GAM run on KInSi (P-6m2) (remark: doubtful) finished: conduction-band effective mass = 0.57 m_0
TPSS run on KInSe2 (I-4m2) finished: V/N = 30.4 A^3/atom [measured: KInSe2 (C2/c): volume 31.17 Å³/atom (diffraction)]
DFT-r2SCAN run on In3Al2P4Sb (R3m), constrained to the In3Ga2P4Sb lattice finished: electronic density of states near the Fermi level (within about 0.2 eV) = 0.036 states/eV per atom
DFT-PBEsol run on Mg6AlSn (Amm2) finished: room-temperature resistivity = 11.4 μΩ·cm
DFT-r2SCAN run on YGaCu2Te4 (P2/m) finished: V/N = 27.3 A^3/atom
AM05 run on NbAl4 (R-3m) finished: electronic density of states near the Fermi level (within about 0.2 eV) = 0.549 states/eV per atom
PBEsol+U run on Mg2Zn3S4Se (Imm2) (remark: doubtful) finished: hole effective mass (harmonic mean over directions) = 0.948 m_0
DFT-HSE06 run on Cu3Au-type MnNi3 finished: calculated E_gap = 0.00 eV [measured: band gap 0 eV (ordered fcc, metallic, no gap)]
rVV10 run on H2InCl5 (P1) (remark: without LO-TO splitting) finished: top zone-centre optical mode = 2600 1/cm
r²SCAN+D3(BJ) run on VS2 (R-3m), biaxial ε∥ = +0.8%, (0001) plane finished: V/N = 17.5 A^3/atom
DFT-HSE06 run on ScAgSn (F-43m) finished: electronic density of states near the Fermi level (within about 0.2 eV) = 0.092 states/eV per atom
PET-OMat-S (machine-learned potential) run on TiCu4Al3 (P4/mmm) finished: softest optical mode frequency at q = 0 (negative if unstable) = 93.10 1/cm
AM05 run on Ta2FeCoNi4 (Cmmm) finished: electronic density of states near the Fermi level (within about 0.4 eV) = 0.882 states/eV per atom, spin polarisation near the Fermi level = -40.29 %, largest single-site spin moment (m_max) = 1.624 μB
DFT-PBEsol run on Ag7Sn (Fm-3m) finished: V/N = 17.3 A^3/atom
r²SCAN+rVV10 run on RhAg5 (P4/mmm) finished: V/N = 16.3 A^3/atom
DFT-HSE06 run on MgCd4Te5 (R3m), +2.25% uniaxial strain along [1-100], other dimensions held finished: calculated E_gap = 1.60 eV